{"compound": "tetragonal MnPb2", "space_group": "I4/mcm, no. 140", "method": "DFT-HSE06", "lowest Γ-point phonon frequency excluding acoustic modes (imaginary reported as negative) [1/cm]": 31.74}
{"compound": "rhombohedral InAl5P6", "space_group": "R3, no. 146", "method": "PET-OMat-S (machine-learned potential)", "compression modulus [GPa]": 77}
{"compound": "trigonal TiTa2CN2", "space_group": "P3m1, no. 156", "method": "DFT-r2SCAN", "density of states within about 0.2 eV of the Fermi energy [states/eV per atom]": 0.442, "spin polarization P close to the Fermi level [%]": 20.36, "max. atomic spin moment ms [Bohr magnetons]": 0.417}
{"compound": "orthorhombic Nb4Pt", "space_group": "Fmmm, no. 69", "method": "DFT-PBEsol", "lowest Γ-point phonon frequency excluding acoustic modes (imaginary reported as negative) [1/cm]": 47.93}
{"compound": "hexagonal SrRh3Sn2", "space_group": "P6mm, no. 183", "method": "PBEsol+DMFT", "highest long-lived on-site d-electron moment in the paramagnetic (PM) phase [Bohr magnetons]": 0.017, "largest equal-time local magnetic moment of any d shell [Bohr magnetons]": 1.105, "m*/m_band": 1.106}
{"compound": "tetragonal CsLi2TeCl", "space_group": "I4mm, no. 107", "method": "r2SCAN-L", "formation energy per atom [eV per atom]": -1.5}
{"compound": "Sc2HfO", "space_group": "Cmmm", "method": "HISS", "density of states within about 0.2 eV of the Fermi energy [states/eV per atom]": 0.455, "average electron speed at the Fermi level [10⁵ m/s]": 5.100}
{"compound": "trigonal Na6O2S", "space_group": "P-31m, no. 162", "method": "DFT-r2SCAN", "volume [Å^3/atom]": 20}
{"compound": "tetragonal Ni5Al4Si", "space_group": "P4/mmm, no. 123", "method": "SevenNet-0 (machine-learned potential)", "volume [Å^3/atom]": 12}
{"compound": "rhombohedral MnHfF6", "space_group": "R-3, no. 148", "method": "DFT-HSE06", "formation energy per atom [eV per atom]": -3.6}
{"compound": "hexagonal Ti4GaC2P", "space_group": "P-6m2, no. 187", "method": "PET-OMat-S (machine-learned potential)", "volume [Å^3/atom]": 13}
{"compound": "monoclinic ZnHg3Se4", "space_group": "Cm, no. 8", "method": "PET-OMat-S+D3(BJ) (machine-learned potential)", "compression modulus [GPa]": 48}
{"compound": "LiBaGaSb2", "space_group": "I-4m2", "method": "DFT-PBEsol", "isotropic shear modulus μ (Hill approximation) [GPa]": 17.82, "E_VRH [GPa]": 46.51, "elastic stiffness constant C11 [GPa]": 73.65, "elastic stiffness constant C12 [GPa]": 15.36, "elastic stiffness constant C13 [GPa]": 31.06, "elastic stiffness constant C33 [GPa]": 56.24}
{"compound": "monoclinic SbNO", "space_group": "Cc, no. 9", "method": "evGW0@r2SCAN", "calculated band gap [eV]": 3.2}
{"compound": "rhombohedral ZnSb2Se", "space_group": "R3m, no. 160", "method": "HISS+SOC", "calculated min. direct gap [eV]": 0.993}
{"compound": "tetragonal TlNa2CuO2", "space_group": "I4mm, no. 107", "method": "DFT-r2SCAN", "calculated band gap [eV]": 0.4}
{"compound": "monoclinic ZnMoO4", "space_group": "P2/c, no. 13", "method": "TASK", "calculated band gap [eV]": 3.1, "experiment": "band gap = 3.22 eV (wolframite)"}
{"compound": "monoclinic C2SiGe3", "space_group": "Cm, no. 8", "method": "DFT-r2SCAN", "volume [Å^3/atom]": 15}
{"compound": "TiP-type HfP", "method": "DFT-r2SCAN", "phonon resistivity ρph perpendicular to c at room temperature [μΩ cm]": 23.70, "phonon-limited electrical resistivity ρc at room temperature [μΩ cm]": 42.04, "e-ph coupling constant": 0.250, "electron mean free path at room temperature [nm]": 9.683}
{"compound": "cubic BAs", "space_group": "F-43m", "system": "-0.8% uniaxial strain along [110]", "method": "mBEEF", "volume [Å^3/atom]": 14, "experiment": "unstrained BAs (F-43m): volume = 13.63 Å³/atom (diffraction)"}
{"compound": "tetragonal K2ZnSiS4", "space_group": "I-4, no. 82", "method": "PET-OMAD-S (machine-learned potential)", "remark": "without LO-TO splitting", "top zone-centre optical mode [1/cm]": 502}
{"compound": "triclinic LiS", "space_group": "P-1, no. 2", "method": "DFT-r2SCAN", "relative permittivity εr (electronic contribution, averaged over directions)": 4.651, "direction-averaged n(0)": 2.157}
{"compound": "orthorhombic SnGeSi6", "space_group": "Pmm2, no. 25", "method": "DFT-HSE06", "lowest Γ-point phonon frequency excluding acoustic modes (imaginary reported as negative) [1/cm]": 78.09}
{"compound": "rhombohedral InAl4PAs4", "space_group": "R3m, no. 160", "system": "+1.5% [0001] uniaxial strain", "method": "DFT-PBEsol", "remark": "doubtful", "relative permittivity εr (electronic contribution, averaged over directions)": 10.13, "direction-averaged n(0)": 3.182}